Cu3PSe4 in P-43m by GGA-PBEsol => density of states within about 0.2 eV of the Fermi energy 0.337 states/eV per atom, Hill shear modulus 24.64 GPa, Young's modulus (Voigt–Reuss–Hill average) 66.59 GPa, elastic stiffness c11 94.64 GPa, elastic stiffness c12 64.72 GPa, elastic stiffness c44 34.42 GPa
MoTiNb$_{2}$ in Fm$\bar{3}$m, No. 225, constrained to the Nb$_{2}$WMo lattice by GGA-PBEsol => density of states within about 0.2 eV of the Fermi energy 1.436 states/eV per atom, avg. Fermi velocity v$_{F}$ 4.523 10⁵ m/s, intraband plasma frequency ω$_{p}$ (isotropic average) 7.677 eV, direction-averaged ρλ 4.512 10⁻¹⁶ Ω m²
AgZn in R$\bar{3}$m, No. 166 by DFT-LDA => density of states within about 0.2 eV of the Fermi energy 0.275 states/eV per atom, avg. Fermi velocity v$_{F}$ 11.93 10⁵ m/s, intraband plasma frequency ω$_{p}$ (isotropic average) 8.872 eV, intraband plasma frequency ω$_{p}$ (E ∥ ab) 8.579 eV, unscreened plasma frequency along c 9.430 eV, direction-averaged ρλ 8.577 10⁻¹⁶ Ω m²
AgBrCl in P2$_{1}$/m, No. 11, +1% strain applied along the [010] axis by rVV10 => density of states within about 0.2 eV of the Fermi energy 0.701 states/eV per atom, strain energy 0.319 meV atom⁻¹, longitudinal stress in uniaxial tension (+) or compression (−) 0.393 GPa
VTaGe in Fmmm, No. 69 by r2SCAN+SOC => density of states within about 0.2 eV of the Fermi energy 0.730 states/eV per atom
PtIr$_{5}$ in Cmmm, No. 65, ε$_{biax}$ = +2% in the (001) plane by BLYP => density of states within about 0.2 eV of the Fermi energy 1.078 states/eV per atom
Al$_{2}$Os$_{2}$YB in P4/mmm, No. 123 by BLYP => density of states within about 0.2 eV of the Fermi energy 0.391 states/eV per atom
NiAlP in P$\bar{6}$m2, No. 187 by DFT-LDA => density of states within about 0.2 eV of the Fermi energy 0.362 states/eV per atom, avg. Fermi velocity v$_{F}$ 7.948 10⁵ m/s
SnAuCu in I4/mmm, No. 139, +4.5% strain applied along the [110] axis by AM05 => density of states within about 0.2 eV of the Fermi energy 0.305 states/eV per atom, longitudinal stress in uniaxial tension (+) or compression (−) 2.891 GPa
ordered In$_{0.5}$Al$_{0.5}$Ge in P4/mmm, No. 123 by HSE => density of states within about 0.2 eV of the Fermi energy 0.355 states/eV per atom, avg. Fermi velocity v$_{F}$ 11.53 10⁵ m/s
Rh$_{3}$Ca$_{2}$As in R$\bar{3}$m, No. 166, ε$_{biax}$ = -0.5% in the (0001) plane by GGA-PBEsol => density of states within about 0.2 eV of the Fermi energy 0.522 states/eV per atom, strain energy 0.592 meV atom⁻¹, mean in-plane stress σ$_{∥}$ (positive = tensile) -1.169 GPa
GaInTe in P3m1, No. 156 by GGA-PBEsol => density of states within about 0.2 eV of the Fermi energy 0.334 states/eV per atom, avg. Fermi velocity v$_{F}$ 8.682 10⁵ m/s
GeSi3 in R-3, +1% uniaxial strain along [0001], other dimensions held by GFN1-xTB (tight binding) => density of states within about 0.2 eV of the Fermi energy 0.135 states/eV per atom, strain energy 0.838 meV atom⁻¹, longitudinal stress in uniaxial tension (+) or compression (−) 1.337 GPa
InMo$_{2}$C in P$\bar{6}$m2, No. 187 by GGA-PBEsol => density of states within about 0.2 eV of the Fermi energy 0.554 states/eV per atom, avg. Fermi velocity v$_{F}$ 3.796 10⁵ m/s, intraband plasma frequency ω$_{p}$ (isotropic average) 4.380 eV, intraband plasma frequency ω$_{p}$ (E ∥ ab) 4.853 eV, unscreened plasma frequency along c 3.232 eV, direction-averaged ρλ 11.23 10⁻¹⁶ Ω m²
Cu$_{2}$MgBaSi$_{2}$ in P$\bar{3}$m1, No. 164 by HISS => density of states within about 0.2 eV of the Fermi energy 0.372 states/eV per atom
ordered Al$_{0.5}$In$_{0.5}$Pt in Cmcm, No. 63 by HSE => density of states within about 0.2 eV of the Fermi energy 0.243 states/eV per atom
Ru$_{3}$MoGe$_{2}$ in P4/mmm, No. 123 by rSCAN => density of states within about 0.2 eV of the Fermi energy 0.504 states/eV per atom
Al$_{3}$PtZr$_{3}$Ge$_{2}$ in P$\bar{6}$2m, No. 189 by HSE => density of states within about 0.2 eV of the Fermi energy 0.548 states/eV per atom
ordered Sn$_{0.25}$Ge$_{0.75}$ in I$\bar{4}$2d, No. 122 by GGA-PBEsol => density of states within about 0.2 eV of the Fermi energy 0.026 states/eV per atom
gamma′-AlNi$_{3}$, ε$_{biax}$ = -0.8% in the (001) plane by r2SCAN+rVV10 => density of states within about 0.2 eV of the Fermi energy 0.546 states/eV per atom, avg. Fermi velocity v$_{F}$ 3.196 10⁵ m/s, spin polarisation in the vicinity of the Fermi level -62.04 %, largest on-site spin moment 0.348 Bohr magnetons, strain energy 1.119 meV atom⁻¹, mean in-plane stress σ$_{∥}$ (positive = tensile) -2.094 GPa [experiment: unstrained AlNi3 (cubic Cu3Au type (L1_2), Pm-3m): ordered moment 0.075 μB (for Ni, magnetisation)]
AgNaBr$_{6}$ in R$\bar{3}$, No. 148 by rev-vdW-DF2 => density of states within about 0.2 eV of the Fermi energy 0.908 states/eV per atom
WAs$_{2}$ in P6$_{4}$22, No. 181 by LDA (VWN) => density of states within about 0.2 eV of the Fermi energy 0.484 states/eV per atom
InCoSc$_{2}$ in P4/mmm, No. 123, ε$_{biax}$ = -1% in the (100) plane by HSE => density of states within about 0.2 eV of the Fermi energy 0.361 states/eV per atom, spin polarisation in the vicinity of the Fermi level -2.08 %, largest on-site spin moment 1.821 Bohr magnetons, strain energy 1.207 meV atom⁻¹, mean in-plane stress σ$_{∥}$ (positive = tensile) -1.168 GPa
CaGeN in P4/nmm, No. 129, +3% strain applied along the [001] axis by WC => density of states within about 0.2 eV of the Fermi energy 0.177 states/eV per atom, strain energy 10.22 meV atom⁻¹, longitudinal stress in uniaxial tension (+) or compression (−) 6.536 GPa